According to WC, tetragonal Cu₂PbNP in P4/mmm (at 2 GPa) has a density of states within about 0.2 eV of the Fermi energy of 0.556 states/eV per atom.

According to DFT (PBEsol), AgCuPtSn in F-43m has a density of states within about 0.2 eV of the Fermi energy of 0.359 states/eV per atom and an avg. Fermi velocity vF of 9.285 10⁵ m/s.

According to PBE+D4, FeB-type LaSi in Pnma (at 4 GPa) has a density of states within about 0.2 eV of the Fermi energy of 0.806 states/eV per atom.

According to DFT (PBE), trigonal Ti₂InS₃ in P-3m1 (on the lattice of Zr2InS3) has a density of states within about 0.2 eV of the Fermi energy of 0.673 states/eV per atom.

According to RPBE, hexagonal Ti₄GaC₂Bi in P-6m2 has a density of states within about 0.2 eV of the Fermi energy of 0.491 states/eV per atom.

According to DFT-LDA, NbWSi4 in Amm2 has a density of states within about 0.2 eV of the Fermi energy of 0.568 states/eV per atom.

In experiments on unstrained Mn3SnC (cubic antiperovskite, Pm-3m), the ordered moment is 2.4 μB (powder, for Mn, neutron diffraction). According to DFT (PBEsol), cubic Mn₃SnC in Pm-3m (+2% biaxial strain in the (001) plane) has a density of states within about 0.2 eV of the Fermi energy of 0.911 states/eV per atom, an electron spin polarization in an energy window around EF of -26.77 % and a highest spin moment of any atom of 1.232 Bohr magnetons.

According to r2SCAN meta-GGA, tetragonal Ag₂CdSnO₄ in P4mm has a density of states within about 0.2 eV of the Fermi energy of 0.306 states/eV per atom.

According to r²SCAN+rVV10, NiSi in Pmmn (+3.6% uniaxial strain along [010]) has a density of states within about 0.2 eV of the Fermi energy of 0.247 states/eV per atom, an avg. Fermi velocity vF of 5.932 10⁵ m/s, an E_strain of 3.698 meV/atom and a tension-positive uniaxial stress of 2.998 GPa.

At the DFT (PBEsol) level, rhombohedral MgAl in R-3m (on the lattice of InAl) (remark: doubtful: the k-mesh, or the interpolation on it, may be too coarse) shows a density of states within about 0.2 eV of the Fermi energy of 0.426 states/eV per atom and an avg. Fermi velocity vF of 11.74 10⁵ m/s.

At the r2SCAN meta-GGA level, trigonal TaWS₂Se₂ in P3m1 (remark: doubtful: the average over energy may be far from the value at the Fermi level itself, and can even change the other way) shows a density of states within about 0.2 eV of the Fermi energy of 0.417 states/eV per atom.

According to PBE+rVV10L, hexagonal RePBr in P-6m2 has a density of states within about 0.2 eV of the Fermi energy of 0.911 states/eV per atom.